First-principles data

Crystal  Space group  Functional  Result  experiment
Bi₂ScS₄Cl  C2/m  HSE06 hybrid DFT  calculated direct gap E_g^dir 2.83 eV  -
orthorhombic BaCl2  Pnma  HSE06 hybrid DFT  calculated direct gap E_g^dir 6.35 eV  -
Cu₃PS₄  I4̄2m  HSE06 hybrid DFT  calculated direct gap E_g^dir 2.44 eV; mass density 4.13 g/cm^3; E_hull (compound itself excluded from the hull) 8 meV atom⁻¹  -
FeSeS  P2₁3  r2SCAN meta-GGA  calculated direct gap E_g^dir 0.72 eV  -
Ba₄Ac₂GeTe₅  P3̄m1  HSE06 hybrid DFT  calculated direct gap E_g^dir 0.67 eV  -
Cs2SnGeBr6  Fm-3m  HSE06 hybrid DFT  calculated direct gap E_g^dir 0.78 eV  Cs2SnGeBr6 (alloy, Pm-3m): band gap 1.9 eV (diffuse reflectance)
RbKO  P6̄2m  HSE06 hybrid DFT  calculated direct gap E_g^dir 3.43 eV  -
CsNi2Se3  R-3m  HSE06 hybrid DFT  calculated direct gap E_g^dir 1.07 eV  -